Computed values

Task: estimate the GGA-PBEsol result for germanium-site tin in MnTl2GeTe4 (I-42m) (1 out of 4).
Answer: lattice parameter along the a axis 8.330 Å, c-axis lattice parameter 6.786 Å, average bond length at the dopant site (4 nearest neighbors) 2.784 Å and relative change in mean atomic volume 0.842 %

Q: What does HSE06@PBE give for GeSiO4(100) surface (Pmn2_1) (5.6 Å slab)?
A: The computed VBM–CBM gap is 4.75 eV.

Task: estimate the MS2 result for SnPbGe2Si2 (P1) (remark: doubtful: it includes the strain energy of another functional's geometry).
Answer: mixing energy relative to SnGeSi and PbGeSi in the Ima2 structure 16.04 meV/atom

Q: What does HSE06@PBE give for B4 MgS(10-10) surface (7.0 Å slab)?
A: The electron affinity (EA) is 2.81 eV.

Q: What does GGA-PBEsol give for Al substituting for Ge in GeSi2N4 (P21/m) (1 in 4)?
A: The computed widest DOS gap near the Fermi level EF is 3.621 eV and the computed E_gap (HOMO-LUMO) is 0.000 eV.

Task: estimate the PET-OMat-S (machine-learned potential) result for a neutral sodium monovacancy in FeNaAs (P4/nmm) (24-atom cell, μi = μi(pure element)).
Answer: energy of formation 0.64 eV

Measurements on MnNiSb (F-43m) find an ordered moment of 3.85 μB (for Mn, XMCD sum rules).
Task: estimate the GGA-PBE result for half-Heusler MnNiSb.
Answer: DOS within ~0.2 eV of EF 0.250 states/eV per atom, ⟨vF⟩ 7.982 10⁵ m/s, DOS spin polarization near EF 94.44 % and max. atomic spin moment ms 3.690 Bohr magnetons

Q: What does GGA-PBE give for PbSi5Ge6 (P3m1)?
A: The DOS within ~0.4 eV of EF is 0.113 states/eV per atom.

Q: What does GGA-PBE give for Zr2HfN3 (P-3m1)?
A: The lattice parameter along the a axis is 3.178 Å and the c-axis lattice parameter is 16.44 Å.

Task: estimate the rev-vdW-DF2 result for a (001)-oriented film of PdSr2O3 (approximately 13 Å thick, with Pb on the outermost Sr sites) (remark: doubtful).
Answer: work function φ 3.95 eV

Task: estimate the PBE0@PBE result for AlGaB2N4(11-20) surface (P3m1) (7.2 Å slab).
Answer: computed VBM–CBM gap 4.06 eV

Q: What does vdW-DF-C09 give for a neutral S vacancy (site 1 of 2) in WSSe (P-6m2) (48-atom cell, from the pure elements) (remark: doubtful: it includes the strain energy of another functional's geometry)?
A: The energy of formation is 4.04 eV.